Simulation summary

PET-OMAD-S (machine-learned potential) run on Pd2 Si4 V1 Zr1 in Pmmm, no. 47 finished: G_H = 42.53 GPa, E_Hill = 117.3 GPa, Poisson's ratio ν_H in the Hill approximation = 0.379, aggregate compressional wave velocity V_P = 5.642 km/s, polycrystalline shear wave velocity = 2.491 km/s, Debye temperature Θ_D from the average sound velocity = 346.1 K
BEEF-vdW run on Mg6 Mn1 O8 in Fm3̄m, no. 225 finished: G_H = 101.0 GPa, E_Hill = 243.1 GPa, elastic tensor component C11 = 247.5 GPa, elastic tensor component C12 = 81.25 GPa, elastic tensor component C44 = 115.0 GPa, largest local magnetic moment (spin contribution) = 2.816 μB
PET-MAD-S 1.6 (machine-learned potential) run on Ga3 Hg1 Ir4 in P4/mmm, no. 123 finished: G_H = 63.37 GPa, E_Hill = 172.2 GPa, elastic tensor component C11 = 287.1 GPa, elastic tensor component C12 = 152.9 GPa, elastic tensor component C13 = 174.4 GPa, elastic tensor component C33 = 254.2 GPa
r2SCAN run on K2LiBi in Cmcm finished: G_H = 8.44 GPa, E_Hill = 21.15 GPa, Poisson's ratio ν_H in the Hill approximation = 0.253, aggregate compressional wave velocity V_P = 2.793 km/s, polycrystalline shear wave velocity = 1.607 km/s
SevenNet-l3i5 (machine-learned potential) run on Ba1 Bi1 O6 Pt1 in P3̄1c, no. 163 finished: G_H = 31.31 GPa, E_Hill = 82.38 GPa, maximum zone-centre phonon frequency ω_max of the modelled cell = 603.3 cm⁻¹, ΔE vs. P312 order = -1.706 meV/atom, Poisson's ratio ν_H in the Hill approximation = 0.316, aggregate compressional wave velocity V_P = 4.108 km/s
PET-OMat-S (machine-learned potential) run on UFe5Si3 in P4/mmm finished: G_H = 115.4 GPa, E_Hill = 285.6 GPa, elastic tensor component C11 = 324.9 GPa, elastic tensor component C12 = 92.04 GPa, elastic tensor component C13 = 116.8 GPa, elastic tensor component C33 = 329.1 GPa
r2SCAN+D3(BJ) run on AsPTe3 in C2/m finished: G_H = 22.84 GPa, E_Hill = 56.45 GPa, Poisson's ratio ν_H in the Hill approximation = 0.236
PET-OMat-S (machine-learned potential) run on Nb1 Ru5 Si4 in P4/mmm, no. 123 finished: G_H = 87.12 GPa, E_Hill = 232.8 GPa, elastic tensor component C11 = 433.6 GPa, elastic tensor component C12 = 120.2 GPa, elastic tensor component C13 = 167.7 GPa, elastic tensor component C33 = 351.6 GPa
PBEsol run on SnO2 in I-42d finished: G_H = 5.14 GPa, E_Hill = 13.55 GPa, elastic tensor component C11 = 33.76 GPa, elastic tensor component C12 = 1.64 GPa, elastic tensor component C13 = 10.02 GPa; vs experiment: SnO2 (P42/mnm): shear modulus = 101.8 GPa (single crystal, average of measured elastic constants), Young's modulus = 263 GPa (298 K)
PET-MAD-S 1.6 (machine-learned potential) run on Cu7 Li3 in C2/m, no. 12 finished: G_H = 36.43 GPa, E_Hill = 96.41 GPa, Poisson's ratio ν_H in the Hill approximation = 0.323, aggregate compressional wave velocity V_P = 4.588 km/s, polycrystalline shear wave velocity = 2.345 km/s, Debye temperature Θ_D from the average sound velocity = 344.8 K
PBEsol run on alpha-cristobalite GeO₂ finished: G_H = 23.44 GPa, E_Hill = 49.27 GPa, elastic tensor component C11 = 42.13 GPa, elastic tensor component C12 = 1.92 GPa, elastic tensor component C13 = 9.04 GPa; vs experiment: GeO2 (amorphous): Young's modulus = 43.1 GPa; GeO2 (rutile structure, P42/mnm): shear modulus = 150.8 GPa (298 K, isotropic average)
PBEsol run on Mn1 Ni6 Ta1 in P4/mmm, no. 123 finished: G_H = 108.5 GPa, E_Hill = 280.2 GPa, elastic tensor component C11 = 392.3 GPa, elastic tensor component C12 = 105.3 GPa, elastic tensor component C13 = 176.0 GPa, elastic tensor component C33 = 322.4 GPa